Computed values

trigonal Co2Cu (P-3m1, #164), -2% equibiaxial strain in (0001) by PBEsol => net magnetization 1.0 Bohr magnetons per atom
CrVAs2Cl2 (P-6m2), +0.5% uniaxial strain along [11-20] by rev-vdW-DF2 (remark: doubtful) => net magnetization 0.1 Bohr magnetons per atom
orthorhombic Cr3LiO8 (Pnnm, #58), +2% strain along the [001] axis, no transverse cell relaxation by PBEsol (remark: not the ground state) => net magnetization 0.2 Bohr magnetons per atom
monoclinic MnS4Sb2 (C2/m, #12), +1.5% biaxial strain in (001), no Poisson relaxation by LDA => net magnetization 0.7 Bohr magnetons per atom
rhombohedral CoPd (R-3m, #166) by vdW-DF-cx (remark: not the ground state) => net magnetization 0.0 Bohr magnetons per atom [lab value: CoPd (alloy, Fm-3m): saturation moment per atom 1.165 μB (magnetic induction)]
hexagonal FeGeNi (P6_3/mmc, #194), +2.4% equibiaxial strain in (11-20) by PBE => net magnetization 0.8 Bohr magnetons per atom
tetragonal CoMnO6Sr2 (P4/mmm, #123), -1.5% biaxial strain in (110), no Poisson relaxation by PBE => net magnetization 0.5 Bohr magnetons per atom
hexagonal CuRh (P-6m2, #187) by r2SCAN (remark: doubtful) => net magnetization 0.3 Bohr magnetons per atom
monoclinic Ca2Mn2O7Si (P2_1, #4) by PBE+U => net magnetization 0.0 Bohr magnetons per atom
tetragonal B2CoMn (I-4m2, #119) by r2SCAN => net magnetization 0.5 Bohr magnetons per atom [lab value: Co0.5Mn0.5B (alloy, Pnma): saturation moment per atom 0.4245 μB (VSM)]
CaCu5-type Co5La, +1% equibiaxial strain in (0001) by LDA => net magnetization 1.1 Bohr magnetons per atom [lab value: unstrained Co5La (P6/mmm): net moment 1.41 μB/atom (at 4.2 K, by magnetisation measurements)]
CuC2N2Se2 (P-1), on the lattice of CuC2N2S2 by PBE+D3(BJ) => net magnetization 0.1 Bohr magnetons per atom